Compound, Space group, Case, Functional, Remark, Top optical phonon [cm⁻¹], experimental value
LaCo₂In₂B, P4/mmm, -, PET-OMat-S (machine-learned potential), without LO-TO splitting, 415, -
NbW2Si6, C222, -, DFT (PBEsol), without LO-TO splitting, 429, -
GaAlPBi, P3m1, -, DFT (r2SCAN), without LO-TO splitting, 361, -
Zr3NiAgCuAl3, P-6, -, PET-OMat-S (machine-learned potential), without LO-TO splitting, 316, -
CaMnF₆, R3̄, under uniaxial strain of -4.5% in the [0001] direction, DFT (PBEsol), without LO-TO splitting, 632, -
Si₃C, C2/m, biaxially strained by +0.75% in the (001) plane, Tersoff (force field), without LO-TO splitting, 1148, -
CuNbAl₂, P4/mmm, -, DFT (PBEsol), without LO-TO splitting, 376, -
TaNi₂B₄, Immm, -, DFT (r2SCAN), without LO-TO splitting, 847, -
BaAgBi, P6̄m2, -, DFT (PBEsol), without LO-TO splitting, 137, -
La₂FeNiO₆, R3̄, -, DFT (PBEsol), without LO-TO splitting, 579, -
LaGaSe₂, P2₁, external pressure of 1 GPa, DFT (PBEsol), without LO-TO splitting, 225, -
MoRu₂Si, P4/mmm, -, DFT (LDA), without LO-TO splitting, 361, -
MgCu₂S₂, R3̄m, -, DFT (PBEsol), without LO-TO splitting, 348, -
In₅AlSb₅As, P3m1, -, PET-OMAD-S (machine-learned potential), without LO-TO splitting, 309, -
KCN, Pmmn, +4.5% shear strain between [001] and [100], DFT (r2SCAN), without LO-TO splitting, 2142, -
InGa₇As₈, R3m, -, DFT (PBEsol), without LO-TO splitting, 274, -
Ca₆HfSe₂S₆, Fm3̄m, -, DFT (r2SCAN), without LO-TO splitting, 305, -
Ba₂HgTe₂F₂, P4̄m2, -, PBEsol+D3, without LO-TO splitting, 256, -
alpha-strontium metasilicate, C2/c, "+1.6% (100) biaxial strain, out-of-plane dimension fixed", PET-OMAD-S (machine-learned potential), without LO-TO splitting, 1090, -
LaCuSnS₃, P2₁/m, -, DFT (r2SCAN), doubtful: it relaxed to a cell whose proportions differ from the given one's by over 8%; without LO-TO splitting, 302, -
CsPbSe3, P-1, -, DFT (PBEsol), without LO-TO splitting, 240, -
Sc3C2, P-3m1, at 15 GPa, DFT (r2SCAN), without LO-TO splitting, 604, -
NbVB₂, Amm2, -, hybrid DFT (HSE06), without LO-TO splitting, 724, -
Ba₂TiSnO₆, C2/m, using the Ba₂PbSnO₆ cell parameters, DFT (r2SCAN), without LO-TO splitting, 626, -
NaO₂Cl, C2/c, under uniaxial strain of +1% in the [001] direction, DFT (PBEsol), without LO-TO splitting, 834, -
GaS, R-3m, -, r2SCAN+D3(BJ), without LO-TO splitting, 370, "GaS (3R rhombohedral R-3m): highest zone-centre phonon = 362 cm⁻¹ (film, Raman)"
Sc₄AsSb₂Bi, P2/m, biaxially strained by -3.6% in the (001) plane, DFT (r2SCAN), without LO-TO splitting, 274, -
Ca₃CuAl₃Ge₂, P6̄2m, -, DFT (PBEsol), without LO-TO splitting, 308, -
Hg₅Se₄Te, R3m, under uniaxial strain of +2.4% in the [0001] direction, DFT (r2SCAN), without LO-TO splitting, 169, -
TaMoSi₂C₄, P3m1, external pressure of 4 GPa, PET-OMAD-S (machine-learned potential), without LO-TO splitting, 785, -
PbSn2Se2Te, P3m1, -, PET-OMAD-S (machine-learned potential), without LO-TO splitting, 138, -
arsenic triselenide (As₂Se₃), P3̄m1, biaxially strained by +1.6% in the (0001) plane, rVV10, without LO-TO splitting, 226, -